Crystal, Space group, System, Functional, Remark, Static dielectric constant ε0, measured
AlVO4, P2/c, -, DFT (r2SCAN), -, 31.7, -
Ca3BBiO3, "P6_3/mmc, hexagonal", constrained to the Ca3BSbO3 lattice, DFT (PBEsol), -, 13.9, -
tetragonal zircon BiVO4, I41/amd, -, DFT (PBEsol), doubtful: two programs disagree under PBEsol, 38.5, "BiVO4 (C2/c): static permittivity = 68 (ceramic, microwave frequency)"
K2Rb2SeS, "Pmn2_1, orthorhombic", (010) in-plane biaxial strain of +0.5%, DFT (PBEsol), -, 9.0, -
monoclinic NbLaO4, -, -, DFT (r2SCAN), -, 23.7, "static permittivity = 19.3 (powder, microwave dielectric measurement)"
GaAlSc2N4, "C2/m, monoclinic", (001) in-plane biaxial strain of -1.2%, DFT (PBEsol), -, 35.7, -
AlLiS2, "P-4m2, tetragonal", -, DFT (PBEsol), -, 6.9, -
ZnCN2, "I-42d, tetragonal", uniaxially strained by -1% along [110], DFT (PBEsol), -, 6.9, -
Ruddlesden-Popper Ba2ZrO4, I4/mmm, -, DFT (PBEsol), -, 46.3, -
CsPb2F5, I4/mmm, -0.8% uniaxial strain along [100], DFT (PBEsol), -, 17.2, -
BiTl2YS4, "P2/m, monoclinic", -, DFT (PBEsol), doubtful, 41.0, -
SrH2PbO2BrCl, "Cm, monoclinic", uniaxially strained by +3% along [100], DFT (PBEsol), -, 13.9, -
HgBe3Te4, "P-43m, cubic", "biaxially strained by +3% in the (110) plane, cell otherwise fixed", DFT (PBEsol), doubtful, 12.2, -
Mg5HgS2Se2Te2, P1, -, DFT (PBEsol), -, 9.1, -
Al2Ca3S6, "R3, rhombohedral", -, DFT (PBEsol), -, 8.8, -
Ta2BaO6, "P-31m, trigonal", -, DFT (PBEsol), -, 16.4, Ta2BaO6 (phase not stated): static permittivity = 22 (film)